GAM run on Co2AlSi [No. 123] (remark: without LO-TO splitting) finished: top optical phonon = 428 cm⁻¹
PET-MAD-S 1.6 (machine-learned potential) run on GaN, +3% (10-10) biaxial strain, out-of-plane dimension fixed (remark: without LO-TO splitting) finished: top optical phonon = 620 cm⁻¹ [observed: unstrained GaN (P63mc): highest zone-centre phonon = 692 cm⁻¹ (300 K, inelastic x-ray scattering)]
LDA run on Pt2AgAu [No. 10] (remark: without LO-TO splitting) finished: top optical phonon = 221 cm⁻¹
r2SCAN run on Zn5HgO6 [C2/m] (remark: without LO-TO splitting) finished: top optical phonon = 523 cm⁻¹
HISS run on ordered Cd0.8Zn0.2Se0.2Te0.8 [No. 119] (remark: without LO-TO splitting) finished: top optical phonon = 189 cm⁻¹
CHGNet 0.3.0 (machine-learned potential) run on FeTe [P63/mmc], on the lattice of PdTe (remark: without LO-TO splitting) finished: top optical phonon = 108 cm⁻¹
LC-ωPBE run on Sr2ScSbO6 [R-3] (remark: without LO-TO splitting) finished: top optical phonon = 834 cm⁻¹
r2SCAN run on GeS2 [No. 122] (remark: without LO-TO splitting) finished: top optical phonon = 404 cm⁻¹
HSE06 run on TaMo2N [C2/m], on the lattice of TaV2N (remark: without LO-TO splitting) finished: top optical phonon = 866 cm⁻¹
r2SCAN run on ordered In0.4Ga0.6P0.8Sb0.2 [No. 160] (remark: without LO-TO splitting) finished: top optical phonon = 368 cm⁻¹
PBEsol run on Hf2InN [No. 194], +3% (11-20) biaxial strain, out-of-plane dimension fixed (remark: without LO-TO splitting) finished: top optical phonon = 520 cm⁻¹
HSE06 run on ZnCrF6 [No. 148], under uniaxial strain of -2.4% in the [0001] direction (remark: without LO-TO splitting) finished: top optical phonon = 674 cm⁻¹
PBEsol run on SiC [No. 58], at a pressure of 6 GPa (remark: without LO-TO splitting) finished: top optical phonon = 980 cm⁻¹ [observed: SiC (3-layer polytype, F-43m) at ambient pressure: highest zone-centre phonon = 795 cm⁻¹ (Raman)]
PET-OMat-S (machine-learned potential) run on HfNi6Al [No. 123] (remark: without LO-TO splitting) finished: top optical phonon = 330 cm⁻¹
MACE-MPA-0 (machine-learned potential) run on ScPtPdIn [No. 216], biaxial ε_∥ = -1.2%, (111) plane (remark: without LO-TO splitting) finished: top optical phonon = 196 cm⁻¹
r2SCAN run on RhCuGa2 [No. 119] (remark: without LO-TO splitting) finished: top optical phonon = 214 cm⁻¹
PET-OMAD-S (machine-learned potential) run on Ge13C [No. 119], biaxial ε_∥ = +2%, (001) plane (remark: without LO-TO splitting) finished: top optical phonon = 444 cm⁻¹
HSE06 run on TaPd [No. 129], biaxial ε_∥ = +3%, (001) plane (remark: without LO-TO splitting) finished: top optical phonon = 190 cm⁻¹
PET-MAD-S 1.6 (machine-learned potential) run on CaMgSe2 [No. 166] (remark: without LO-TO splitting) finished: top optical phonon = 294 cm⁻¹
HSE06 run on TiAl [No. 123], with the lattice vectors of MnAl (remark: without LO-TO splitting) finished: top optical phonon = 358 cm⁻¹
LDA run on RhAsTe [No. 198] (remark: without LO-TO splitting) finished: top optical phonon = 253 cm⁻¹
vdW-DF3-opt2 run on NaCd2AlS4 [I-42m] (remark: without LO-TO splitting) finished: top optical phonon = 435 cm⁻¹
r2SCAN run on KBa2BiO [No. 123] (remark: without LO-TO splitting) finished: top optical phonon = 273 cm⁻¹
PBEsol run on In4AlAs4Sb [R3m], +1.5% shear strain between [1-100] and [11-20] (remark: without LO-TO splitting) finished: top optical phonon = 348 cm⁻¹
SevenNet-l3i5 (machine-learned potential) run on ordered In0.75Al0.25P0.75Sb0.25 [No. 8], with the lattice vectors of Ga3AlP3Sb (remark: without LO-TO splitting) finished: top optical phonon = 491 cm⁻¹
HSE12s run on Au3GaBi2 [No. 139] (remark: without LO-TO splitting) finished: top optical phonon = 185 cm⁻¹
CAM-B3LYP+SOC run on ordered Al1.5Ga0.5SbBi [No. 42], under uniaxial strain of -2% in the [010] direction (remark: without LO-TO splitting) finished: top optical phonon = 336 cm⁻¹
PBEsol run on ScPtP [No. 216] (remark: without LO-TO splitting) finished: top optical phonon = 279 cm⁻¹
PBEsol run on Nb2Cr3Mo [R-3m], +1% biaxial strain in the (0001) plane, other dimensions held (remark: without LO-TO splitting) finished: top optical phonon = 388 cm⁻¹
r2SCAN run on ordered Mg0.75Zn0.25Se [No. 121] (remark: without LO-TO splitting) finished: top optical phonon = 309 cm⁻¹
r2SCAN run on CdIn2GeSbAs3 [No. 8], +1.5% strain along the [010] axis, no transverse cell relaxation (remark: doubtful: differences from other cells or methods may come from unequal k-meshes, smearings or other settings; without LO-TO splitting) finished: top optical phonon = 245 cm⁻¹
PET-MAD-S 1.6 (machine-learned potential) run on Fr2SnCl4 [No. 139] (remark: without LO-TO splitting) finished: top optical phonon = 180 cm⁻¹